Q: What does DFT (r2SCAN) give for TaNi<sub>12</sub>CuZn<sub>2</sub> in I4/mmm, #139?
A: The volume is 11.2 Å³ per atom.

Q: What does DFT (r2SCAN) give for Sc<sub>16</sub>HfSi<sub>15</sub>O<sub>56</sub> in R-3m, #166?
A: The volume is 9.3 Å³ per atom.

Task: estimate the DFT (r2SCAN) result for Dy<sub>5</sub>Al<sub>3</sub>O<sub>12</sub> in Ia-3d, #230.
Answer: volume 12.4 Å³ per atom

Q: What does DFT (r2SCAN) give for Ta<sub>3</sub>W<sub>4</sub>C<sub>3</sub> in P-3m1, #164?
A: The volume is 13.4 Å³ per atom.

Task: estimate the r2SCANh result for EuAg<sub>7</sub>ZnIn<sub>7</sub>Te<sub>12</sub>Se<sub>4</sub> in P1, #1.
Answer: volume 32.4 Å³ per atom

Task: estimate the r2SCAN+rVV10 result for MgTa<sub>6</sub>Se<sub>3</sub> in I4/mmm, #139.
Answer: volume 19.3 Å³ per atom

Task: estimate the DFT (r2SCAN) result for NaV<sub>3</sub>N<sub>4</sub> in P-3m1, #164.
Answer: volume 9.4 Å³ per atom

Task: estimate the DFT (r2SCAN) result for NiPt in R-3m.
Answer: volume 13.4 Å³ per atom

Task: estimate the r2SCAN+U result for CsBiMoO<sub>6</sub> in Pnma, #62.
Answer: volume 16.5 Å³ per atom

Q: What does DFT (r2SCAN) give for Ti<sub>8</sub>C<sub>3</sub>N<sub>4</sub> in I4/mmm, #139?
A: The volume is 10.3 Å³ per atom.

Q: What does DFT (r2SCAN) give for Ir<sub>6</sub>GaSn<sub>2</sub>B<sub>3</sub> in P-62m, #189?
A: The volume is 14.7 Å³ per atom.

Q: What does r2SCAN+U give for MnInO(BO<sub>3</sub>) in Pnma, #62?
A: The volume is 11.3 Å³ per atom.

Task: estimate the DFT (r2SCAN) result for KScZr<sub>2</sub>O<sub>2</sub>N<sub>2</sub> in P6<sub>3</sub>mc, #186.
Answer: volume 12.9 Å³ per atom

Task: estimate the DFT (r2SCAN) result for LaVO<sub>4</sub> (lanthanum vanadate) in P2<sub>1</sub>/c, #14.
Answer: volume 13.9 Å³ per atom
In experiments on LaVO4 (P21/c), the volume is 13.91 Å³/atom (diffraction).

Task: estimate the r2SCAN+rVV10 result for Na<sub>3</sub>LuY<sub>2</sub>(P<sub>2</sub>S<sub>6</sub>)<sub>3</sub> in P-1, #2.
Answer: volume 21.9 Å³ per atom

Task: estimate the DFT (r2SCAN) result for NaRh<sub>5</sub>P<sub>3</sub> in Pnma, #62.
Answer: volume 14.3 Å³ per atom